First-principles data

Compound; Space group; Functional; Volume [Å³ per atom]; measured
Ta3MnB3; Cmcm; DFT-r2SCAN; 11.3; -
Ti4CrC4; I4/m; DFT-r2SCAN; 11.0; -
NbMn2; P63/mmc; DFT-r2SCAN; 14.7; -
Na3AsS4; I-43m; r2SCAN+rVV10; 21.3; -
CdZnTe2; I-42d; r2SCAN+rVV10; 31.2; -
MgHg3S4; P-43m; r2SCAN+rVV10; 24.8; -
Sr5CaO6; C2/m; DFT-r2SCAN; 16.6; -
Zn3MnS4; P3m1; DFT-HSE06; 20.6; -
Sc3AsTe3; I4132; r2SCAN+rVV10; 26.5; -
roquesite (CuInS2); -; DFT-r2SCAN; 21.2; volume = 21.20 Å³/atom (diffraction)
Ba4Nd2Cu6O13; Pmmm; DFT-r2SCAN; 14.3; -
ScFe6Ga6; Immm; DFT-r2SCAN; 13.8; volume = 13.99 Å³/atom (diffraction)